First-principles data

barium strontium magnesium arsenide BaSrMgAs2 [Cmc2_1], (110) surface plane, 13.1 Å thick film; HISS+SOC; computed band gap: 1.50 eV
Ba4SiGe [R-3m], (11-20) surface, 11.1 Å film; GW (G₀W₀@r2SCAN); computed band gap: 0.45 eV
hafnium gold tin nitride Hf4AuSnN2 [P-6m2]; DFT (r2SCAN); computed band gap: 0.00 eV
Rb(001) surface [I4/mmm], 10.7 Å thick film; hybrid DFT (HSE06); computed band gap: 0.00 eV [experimental value: bulk Rb (Im-3m): band gap = 0 eV (a metal, no gap)]
La-Zn-Ga-Al compound LaZn2GaAl [Imm2]; hybrid DFT (HSE06); computed band gap: 0.00 eV
lanthanum gold zinc germanide LaAuZn2Ge [I4mm], (100) surface plane, 8.5 Å thick film; hybrid DFT (HSE06); computed band gap: 0.00 eV
211 MAX phase Nb2AlC; WC; computed band gap: 0.00 eV [experimental value: band gap = 0 eV (a metal, no gap)]
Ta-Au compound TaAu5 [P-62m], (10-10) surface plane, 4.3 Å thick film; hybrid DFT (HSE06); computed band gap: 0.00 eV
LiTl [Pm-3m]; DFT (LDA); computed band gap: 0.00 eV
ZrTaNbMoS8 [Pmm2]; HSE06+D3(BJ); computed band gap: 0.00 eV
KAgF3 [I4/mcm]; LAK; computed band gap: 0.00 eV
cadmium tin selenide Cd4SnSe5 [I4/mmm], (100) surface plane, 8.0 Å thick film; r2SCAN+rVV10; computed band gap: 1.36 eV